First-principles data

Q: What does r2SCAN give for 3R-silver indium oxide ([1-100] axis strained uniaxially by +2.4%)?
A: The atomic volume is 14.9 Å³ per atom.
Measurements on unstrained AgInO2 (R-3m) find a volume of 14.63 Å³/atom (diffraction).

Q: What does SOGGA give for hexagonal Ta4SbC2As (P-6m2)?
A: The atomic volume is 14.6 Å³ per atom.

Q: What does HSE06 give for Mo3Cr (Immm) (+2% biaxial strain in the (001) plane)?
A: The atomic volume is 14.8 Å³ per atom.

Q: What does rev-vdW-DF2 give for tetragonal sodium hydroselenide (I4mm)?
A: The atomic volume is 22.1 Å³ per atom.

Task: estimate the PBEsol result for trigonal germanium ditelluride (P3_121).
Answer: atomic volume 31.2 Å³ per atom

Task: estimate the HSEsol result for CaAu2Si2 (I4/mmm).
Answer: atomic volume 18.4 Å³ per atom
Experiment gives it a volume of 18.70 Å³/atom (diffraction).

Task: estimate the BEEF-vdW result for SrCu2O3 (Pmmn).
Answer: atomic volume 14.0 Å³ per atom

Q: What does PBEsol give for tetragonal TaMo4 (I4/m) (+1.2% equibiaxial strain in (001))?
A: The atomic volume is 16.0 Å³ per atom.

Task: estimate the HSE06 result for orthorhombic CaAg2SiS4 (I222).
Answer: atomic volume 21.5 Å³ per atom

Task: estimate the PBEsol result for orthorhombic B4NAs3 (Amm2).
Answer: atomic volume 11.6 Å³ per atom

Q: What does r2SCAN+rVV10 give for orthorhombic ordered Hf0.75Ti0.25N (Pmm2)?
A: The atomic volume is 11.0 Å³ per atom.

Task: estimate the SG4 result for orthorhombic Mg2La3Sn (Cmmm).
Answer: atomic volume 29.6 Å³ per atom

Task: estimate the PBEsol result for rhombohedral ordered Ba0.5Sr0.5SeO3 (R-3) ([1-100] axis strained uniaxially by +1%).
Answer: atomic volume 17.6 Å³ per atom

Task: estimate the LDA result for α-plumbous oxide.
Answer: atomic volume 19.0 Å³ per atom
Measurements on it find a volume of 19.64 Å³/atom (2 K, diffraction).

Q: What does HSE06 give for cubic perovskite strontium metasilicate (at a pressure of 15 GPa)?
A: The atomic volume is 9.2 Å³ per atom.
In experiments on SrSiO3 (C2/c) at ambient pressure, the volume is 14.87 Å³/atom (293 K, diffraction).

Task: estimate the r2SCAN result for HfCoZn (Cmcm).
Answer: atomic volume 14.8 Å³ per atom

Q: What does HSE06 give for WPtRh (P4/nmm)?
A: The atomic volume is 14.8 Å³ per atom.

Task: estimate the r2SCAN result for LaTiRh2Zn (I-4m2).
Answer: atomic volume 18.9 Å³ per atom

Q: What does r2SCAN give for Ta8CoSi3 (P422)?
A: The atomic volume is 15.9 Å³ per atom.

Q: What does PET-OMAD-S+D3(BJ) (machine-learned potential) give for LN-type zinc metatitanate?
A: The atomic volume is 10.0 Å³ per atom.

Task: estimate the r2SCAN result for tetragonal CuAlSnTe4 (I-4).
Answer: atomic volume 31.7 Å³ per atom

Q: What does LDA give for triclinic ordered Mg0.5Zn0.5Se0.5S0.5 (P1) (+2.4% equibiaxial strain in (001))?
A: The atomic volume is 22.1 Å³ per atom.

Q: What does PBEsol give for tetragonal MnFeAl4 (P4/mmm)?
A: The atomic volume is 12.7 Å³ per atom.

Task: estimate the PET-OMat-S (machine-learned potential) result for tetragonal TaPt (P4/nmm).
Answer: atomic volume 17.0 Å³ per atom

Q: What does r2SCAN+rVV10 give for trigonal ordered WSe1.25Te0.75 (P3m1) ([1-100] axis strained uniaxially by +2%)?
A: The atomic volume is 22.7 Å³ per atom.

Q: What does r2SCAN give for Mg2Pb3S3Se2 (R-3m) (-2% biaxial strain in the (10-10) plane)?
A: The atomic volume is 23.6 Å³ per atom.

Task: estimate the r2SCAN+D4 result for InN (F-43m).
Answer: atomic volume 15.5 Å³ per atom
When InN (P63mc) is measured, the volume is 15.39 Å³/atom (diffraction).

Task: estimate the GFN1-xTB (tight binding) result for CuPt-ordered GaP0.5As0.5.
Answer: atomic volume 23.2 Å³ per atom

Q: What does PBEsol give for Sr2Au3Ge (R-3m)?
A: The atomic volume is 21.9 Å³ per atom.

Task: estimate the rVV10 result for monoclinic Zr3S3Se2Te (Cm) (-0.75% equibiaxial strain in (001)).
Answer: atomic volume 25.6 Å³ per atom

Task: estimate the LAK result for trigonal B3N2As (P3m1).
Answer: atomic volume 8.5 Å³ per atom

Task: estimate the PET-OMat-S (machine-learned potential) result for Al5PBi2Sb2 (R3m) (+1.6% biaxial strain in the (0001) plane).
Answer: atomic volume 30.1 Å³ per atom